Computed values

- ordered Hg$_{0.25}$Zn$_{0.75}$S [P3m1], biaxially strained by +2% in the (10$\bar{1}$0) plane, cell otherwise fixed: PBE0@PBE calculated VBM–CBM gap 2.5 eV
- Hg$_{4}$Mg$_{2}$S$_{5}$Se [P3m1]: HSE06@PBE calculated VBM–CBM gap 1.0 eV
- WTaS$_{4}$, sheet: RPBE calculated VBM–CBM gap 0.0 eV
- Ni4Cd3Si3 [Pm], +2.4% biaxial strain in the (100) plane, other dimensions held: PBEsol calculated VBM–CBM gap 0.0 eV
- ordered In$_{0.5}$Ga$_{0.5}$Sb [Pmmn]: PBEsol calculated VBM–CBM gap 0.0 eV [experimental value: In0.5Ga0.5Sb (alloy, F-43m): band gap 0.43 eV]
- ordered Sn$_{0.125}$Ge$_{0.125}$Si$_{0.75}$O$_{2}$ [C2], (010) biaxial strain, ε = +2%: PBE calculated VBM–CBM gap 3.9 eV
- CdHgS2 [R3m]: HSE06@PBE calculated VBM–CBM gap 1.0 eV
- rock-salt PbSe [Fm-3m], +1% biaxial strain in the (111) plane, other dimensions held: LDA calculated VBM–CBM gap 0.0 eV [experimental value: unstrained PbSe (Fm-3m): band gap 0.27 eV (approximate)]
- Zn$_{6}$SSe$_{5}$ [R3]: PBE0 calculated VBM–CBM gap 3.3 eV
- Co$_{4}$YLu [F$\bar{4}$3m]: PBE calculated VBM–CBM gap 0.0 eV
- SnCd$_{3}$Sc$_{2}$O$_{8}$ [Cm]: HSE06 calculated VBM–CBM gap 2.4 eV
- C54 TiSi2 [Fddd], -2.4% biaxial strain in the (010) plane: PBE calculated VBM–CBM gap 0.0 eV [experimental value: unstrained TiSi2 (Fddd): band gap 0 eV (a metal, no gap)]
- SnBaO$_{2}$S [P4/mmm], external pressure of 2.5 GPa: PBEsol calculated VBM–CBM gap 0.0 eV
- Sn$_{2}$Co$_{2}$Th [P4/nmm], FM ordering: rVV10 calculated VBM–CBM gap 0.0 eV
- HfTe$_{2}$ [P$\bar{3}$m1], biaxially strained by +2% in the (0001) plane, cell otherwise fixed: rev-vdW-DF2 calculated VBM–CBM gap 0.0 eV
- GeSi$_{2}$N$_{4}$ [Pm], (100) biaxial strain, ε = -0.75%: r²SCAN calculated VBM–CBM gap 4.1 eV
- Ag5Cl3I2 [Immm], +2% biaxial strain in the (001) plane: HSE06@PBE calculated VBM–CBM gap 1.8 eV
- Ce2ZrO6 [Immm]: PBE calculated VBM–CBM gap 1.9 eV
- ordered Sn$_{0.4}$Si$_{0.6}$ [Cm]: PBE0@PBE calculated VBM–CBM gap 1.4 eV
- TiNbO$_{4}$ [P4/mmm], +1.6% strain along [001], no Poisson relaxation: PBEsol calculated VBM–CBM gap 0.0 eV
- GeSSe, sheet, uniaxial strain of -2.4% in the sheet plane, transverse to the shortest primitive vector: PBE calculated VBM–CBM gap 0.0 eV
- GeBi$_{4}$Te$_{7}$ [P$\bar{3}$m1], external pressure of 6 GPa: HSE06@PBE (remark: doubtful: the step to a band edge, which was taken from another method's bands, may not hold here) calculated VBM–CBM gap 0.5 eV [experimental value: GeBi4Te7 (P-3m1) at ambient pressure: band gap 0.22 eV (0 K, intrinsic conductivity against temperature)]
- CuAuRb$_{6}$O$_{2}$ [P$\bar{6}$m2], in the Cs$_{6}$AuCuO$_{2}$ lattice: LDA calculated VBM–CBM gap 1.1 eV
- NaGaI4, sheet: PBE calculated VBM–CBM gap 1.1 eV